Computed values

Calculations on Ge3Si (space group #164) with GFN1-xTB (tight binding) yield a volume of 24 Å³/atom. With rev-vdW-DF2, we obtain for Ga3B3N4As2 (space group #187) a volume of 16 Å³/atom. Calculations on PtHg2 (space group #123) ([110] axis strained uniaxially by -1.5%) with PET-MAD-S 1.6 (machine-learned potential) yield a volume of 22 Å³/atom. Measurements on unstrained PtHg2 (P4/mmm) find a volume of 21.33 Å³/atom (diffraction). With PET-MAD-S 1.6+D3(BJ) (machine-learned potential), we obtain for TiSiO4 (space group #65) ((001) biaxial strain, ε = -1.5%) a volume of 9 Å³/atom. Calculations on BaAl4 (space group #139) ([001] axis strained uniaxially by -0.75%) with PBEsol yield a volume of 23 Å³/atom. Calculations on monoclinic WO3 (space group P21/c) (+2% biaxial strain in the (001) plane) with PET-OMat-S (machine-learned potential) (remark: doubtful) yield a volume of 15 Å³/atom. Measurements on unstrained WO3 (P21/c) find a volume of 13.24 Å³/atom (diffraction). With PW91, we obtain for TaAs (space group #189) a volume of 20 Å³/atom. Calculations on Cu4OCl2 (space group #139) (6 GPa) with PBEsol yield a volume of 13 Å³/atom. With PET-OMat-S (machine-learned potential), we obtain for ZrNbCN (space group R3m) a volume of 12 Å³/atom. Calculations on NiSbSe4 (space group #10) ((001) biaxial strain, ε = +1.5%) with revPBE yield a volume of 24 Å³/atom. With LDA, we obtain for InGaPAs (space group #160) a volume of 24 Å³/atom. With r2SCAN, we obtain for PbCdTe2 (space group #140) a volume of 31 Å³/atom.